Computed values

zincblende CdS (space group F-43m), (001) biaxial strain, ε = -1%
functional: PET-OMat-S (machine-learned potential)
E_strained − E_unstrained: 0.875 meV/atom
mean in-plane stress σ_∥ (positive = tensile): -0.528 GPa

ordered InSb₀.₇₅P₀.₂₅ (space group P-43m)
functional: LDA
formation energy from the elements: -0.08 eV/atom

NaLiPdH₄ (space group I-4m2)
functional: PET-OMAD-S (machine-learned potential)
c44: 6.72 GPa

Sc₅Mn₂B₇ (space group Cmmm)
functional: PBE
formation energy from the elements: -0.14 eV/atom

ordered Sr₀.₅Ba₀.₅HfO₃ (space group P4/mmm)
functional: PBE0@PBE
calculated E_g (direct): 6.384 eV

La₂PtAlPb₂ (space group Imm2)
functional: PET-OMAD-S (machine-learned potential)
remark: without LO-TO splitting
highest Γ-point phonon frequency: 316 1/cm

GeScInSe₄ (space group I-4m2), under uniaxial strain of -2% in the [001] direction
functional: PBEsol
average transverse strain: 0.323 %

ZrSSe (space group C2/m), under uniaxial strain of -0.75% in the [010] direction
functional: PET-OMat-S+D3(BJ) (machine-learned potential)
mean atomic volume: 23.1 Å^3/atom

cinnabar-type HgTe, pressurized to 4 GPa
functional: PBEsol
mean atomic volume: 26.9 Å^3/atom
measured: HgTe (F-43m) at ambient pressure: volume = 33.85 Å³/atom (diffraction)

SnBiSbSe₄, isolated sheet
functional: revPBE
remark: doubtful
electron affinity χ: 4.84 eV

NbCrN (space group P4/nmm), +2.4% biaxial strain in the (001) plane, other dimensions held
functional: PET-OMat-S (machine-learned potential)
E_strained − E_unstrained: 26.81 meV/atom
mean in-plane stress σ_∥ (positive = tensile): 14.81 GPa

Sb₄P₃I₃ (space group Pm)
functional: PBEsol
cell parameter a: 11.49 Å
cell parameter along the b axis: 3.939 Å
length of lattice vector c: 12.77 Å
calculated density: 5.529 g/cm3
average nearest-neighbor distance: 2.757 Å
β (conventional cell): 93.38 degrees